Calculated properties

AM05 predicts that α-Ti in P63/mmc (+0.5% uniaxial strain along [11-20]) has a calculated band gap of 0.0 eV. Measurements on unstrained Ti (P63/mmc) find a band gap of 0 eV (a metal, no gap).
PBEsol+DMFT predicts that CoB2 in Pmmn has a largest lasting moment of a d shell in the paramagnet of 0.139 μB, a largest instantaneous moment of a d shell of 1.420 μB and a mass enhancement of the quasiparticles of 1.189.
r2SCAN+SOC predicts that Nb6CN2 in P-31m has a formation energy of -0.9 eV/atom.
HISS gives YNiHgGe2 in I-4m2 (under biaxial strain of +1.5% in the (001) plane) (remark: without LO-TO splitting) a highest zone-center phonon frequency of 289 cm-1.
vdW-DF3-opt2 gives PdGe in P2_13 (15 GPa) a volume of 14 Å³/atom. Experimentally, PdGe (Pnma) at ambient pressure has a volume of 15.75 Å³/atom (diffraction).
vdW-DF2 predicts that Rb2RuClBr5 in I4mm (at the lattice parameters of Cs2RuClBr5) has a density of states within about 0.2 eV of the Fermi level of 0.719 states/eV per atom, a spin polarisation near the Fermi level of -99.94 % and a largest spin moment on one atom of 1.420 μB.
DFT-PBEsol predicts that CaCd2ZnO4 in Imma has an elastic Debye temperature of 304.1 K.
PET-OMat-S (machine-learned potential) gives Ba2LiAuAs2 in P-6m2 (-1% biaxial strain in the (10-10) plane) (remark: without LO-TO splitting) a highest zone-center phonon frequency of 340 cm-1.